First-principles data

compound, space group, case, functional, calculated direct band gap [eV], measured
PbS2Zn, "P3m1, no. 156", -, r²SCAN, 1.208, -
wurtzite indium(III) arsenide, -, P = 3 GPa, PBEsol0, 0.816, "InAs (wurtzite, P63mc): band gap 0.48 eV (nanostructure, 10 K, polarized photocurrent spectroscopy)"
AlInSb2, "I-42d, no. 122", (001)-plane biaxial strain: +3%, GLLB-SC, 0.779, -
Sn3S5Se, P3m1, -, LDA (VWN), 1.000, -
HfS2Se6Zr3, -, sheet, HSE06@PBE, 1.258, -
Ge2Se3Sn, "Cm, no. 8", -, r²SCAN, 0.417, -
BiGeS4Sb, -, "sheet, isotropic in-plane strain of +1%", HSE06@PBE, 1.352, -
Cl6Mg2Zn, "C2/m, no. 12", (001)-plane biaxial strain: -2%, HSE06@PBE, 6.455, -